According to DFT (PBE), GaB2P3 [Cmc21] (+2.4% biaxial strain in the (100) plane) has a cell volume per atom of 15.0 Å3/atom. According to DFT (r2SCAN), AuTe2I [Pmma, No. 51] has a cell volume per atom of 31.9 Å3/atom. Experiment gives it a volume of 30.24 Å³/atom (diffraction). According to DFT (r2SCAN), YScInN3 [C2/m] has a cell volume per atom of 13.0 Å3/atom. At the DFT (PBEsol) level, Na<sub>2</sub>PdAgF<sub>6</sub> [Fm-3m] shows a cell volume per atom of 15.4 Å3/atom.